Simulation summary

Task: estimate the r2SCAN result for Co2Be9Ge (P-4m2).
Answer: K_0 160 GPa

Q: What does r2SCAN give for Mo4CP2 (Pbam)?
A: The K_0 is 247 GPa.

Task: estimate the r2SCAN result for hexagonal Mn3Sn (P63/mmc).
Answer: K_0 76 GPa
In the lab, it shows a bulk modulus of 64.5 GPa (hexagonal kagome, antiferromagnetic, single crystal, 300 K, resonant ultrasound spectroscopy).

Task: estimate the r2SCAN result for Mn2Co2Al3 (I4/mmm).
Answer: K_0 121 GPa

Task: estimate the r2SCAN result for cubic Mn3IrC (Pm-3m, no. 221).
Answer: K_0 165 GPa

Task: estimate the r2SCAN result for orthorhombic Mn3RhN (Amm2, no. 38).
Answer: K_0 135 GPa

Q: What does r²SCAN+rVV10 give for monoclinic Hg3O2(BF4)I2 (P21/c, no. 14)?
A: The K_0 is 21 GPa.

Task: estimate the r²SCAN+rVV10 result for cubic magnesium silicide.
Answer: K_0 59 GPa
Experimentally, Mg2Si (Fm-3m) has a bulk modulus of 55 GPa.

Task: estimate the r2SCAN result for monoclinic Y2PtZrO6 (Cm, no. 8).
Answer: K_0 177 GPa

Q: What does r²SCAN+D4 give for triclinic C6H4N6Se2 (P-1, no. 2)?
A: The K_0 is 16 GPa.

Task: estimate the r2SCAN result for tetragonal AlBO3 (aluminum orthoborate) (I-4m2, no. 119).
Answer: K_0 293 GPa
In experiments on AlBO3 (R-3c), the bulk modulus is 207.2 GPa (synchrotron powder XRD in a diamond anvil cell at room temperature).

Q: What does PBEsol give for tetragonal Hf2Ni9Sn (P4/mmm, no. 123)?
A: The K_0 is 198 GPa.

Task: estimate the r²SCAN+rVV10 result for monoclinic KNaHgSn (P21/m, no. 11).
Answer: K_0 19 GPa

Task: estimate the r²SCAN+rVV10 result for BaY2Bi2O (P4/mmm).
Answer: K_0 51 GPa

Task: estimate the r²SCAN+U result for triclinic Zn7Fe22O40 (P1, no. 1).
Answer: K_0 179 GPa

Task: estimate the r²SCAN+U result for distorted inverse spinel lithium copper vanadate.
Answer: K_0 103 GPa

Q: What does PBEsol give for cubic Ti3VN4 (Pm-3m, no. 221)?
A: The K_0 is 299 GPa.

Q: What does r2SCAN give for orthorhombic Mn2ZnAl3 (Pmma, no. 51)?
A: The K_0 is 105 GPa.

Task: estimate the r2SCAN result for calcium metagermanate perovskite (Pnma, no. 62).
Answer: K_0 199 GPa
Measurements on it find a bulk modulus of 194 GPa (orthorhombic perovskite, single crystal, high-pressure single-crystal X-ray diffraction).

Task: estimate the PBEsol result for tetragonal Y2V2Ge2C (I4/mmm, no. 139).
Answer: K_0 122 GPa

Task: estimate the r2SCAN result for orthorhombic Sr2FeTi2N5 (Immm, no. 71).
Answer: K_0 160 GPa

Task: estimate the r2SCAN result for cubic Cs2BaSi4 (P213, no. 198) (nonmagnetic calculation).
Answer: K_0 22 GPa

Task: estimate the r²SCAN+U result for tetragonal NiUO4 (I41md, no. 109).
Answer: K_0 125 GPa

Q: What does r²SCAN+U give for rhombohedral La2CuGaO6 (R32, no. 155)?
A: The K_0 is 178 GPa.

Task: estimate the r²SCAN+rVV10 result for triclinic CsLaSn4S10 (P-1, no. 2).
Answer: K_0 35 GPa

Q: What does r2SCAN give for monoclinic RbFeSe2 (C2/c, no. 15)?
A: The K_0 is 25 GPa.

Task: estimate the r²SCAN+rVV10 result for cubic MoFeGe (F-43m, no. 216).
Answer: K_0 224 GPa

Task: estimate the r2SCAN result for cubic Fe7Sn (Im-3m, no. 229).
Answer: K_0 158 GPa

Q: What does r2SCAN give for Mn2Co2C (P4/mmm)?
A: The K_0 is 142 GPa.

Q: What does r2SCAN give for orthorhombic Sc6Ni12Cu6Ga14Ge (Pmm2, no. 25)?
A: The K_0 is 137 GPa.

Q: What does r²SCAN+rVV10 give for K2AuBi (Cmcm)?
A: The K_0 is 19 GPa.

Task: estimate the r²SCAN+rVV10 result for orthorhombic Hg2CdTe2S (Cmc21, no. 36).
Answer: K_0 48 GPa